DFT results

| compound | space group | theory | remark | result | lab value |
|---|---|---|---|---|---|
| Zn3P2F2 | P2 | hybrid DFT (HSE06) | - | calculated smallest direct band-gap energy E_g,dir 1.88 eV | - |
| Rb2CuAuCl6 | I4/mmm | hybrid DFT (HSE06) | - | calculated smallest direct band-gap energy E_g,dir 0.70 eV | - |
| BiCl3 | Pnma | hybrid DFT (HSE06) | - | calculated smallest direct band-gap energy E_g,dir 4.46 eV | - |
| half-Heusler yttrium platinum antimonide | - | hybrid DFT (HSE06) | - | calculated smallest direct band-gap energy E_g,dir 0.79 eV | band gap = 0.16 eV (high-temperature resistivity) |
| thulium(III) sulfide | Pnma | hybrid DFT (HSE06) | 4f levels left out | calculated smallest direct band-gap energy E_g,dir 1.41 eV | - |
| Ge2SiO6 | C2 | hybrid DFT (HSE06) | - | calculated smallest direct band-gap energy E_g,dir 6.15 eV | - |
| K2HgSn | Cmcm | r²SCAN+rVV10 | - | calculated smallest direct band-gap energy E_g,dir 0.38 eV | - |
| RbVMoO6 | Cc | DFT (r2SCAN) | - | calculated smallest direct band-gap energy E_g,dir 2.83 eV | - |
| tellurium dioxide | P6_2 | hybrid DFT (HSE06) | - | calculated smallest direct band-gap energy E_g,dir 4.44 eV; calculated E_gap with SO coupling 3.67 eV; density 4.87 g cm⁻³; formation energy with respect to competing phases 93 meV per atom | TeO2 (P41212): band gap = 3.58 eV (powder, 295 K, diffuse reflectance); TeO2 (alpha-TeO2 (paratellurite), P41212): smallest direct gap = 3.79 eV (powder, diffuse reflectance spectroscopy); TeO2 (paratellurite, P41212): density = 6 g/cm³ (293 K) |
| Rb2CuVS4 | Fddd | hybrid DFT (HSE06) | - | calculated smallest direct band-gap energy E_g,dir 2.59 eV | - |
| Zn2SeBr2 | Cmc2_1 | HSE06+D3 | - | calculated smallest direct band-gap energy E_g,dir 3.32 eV; density 4.72 g cm⁻³; formation energy with respect to competing phases 11 meV per atom | - |
| hexagonal lanthanum oxysulfide | - | hybrid DFT (HSE06) | - | calculated smallest direct band-gap energy E_g,dir 4.42 eV; density 5.77 g cm⁻³; formation energy with respect to competing phases -117 meV per atom | density = 5.87 g/cm³ (293 K) |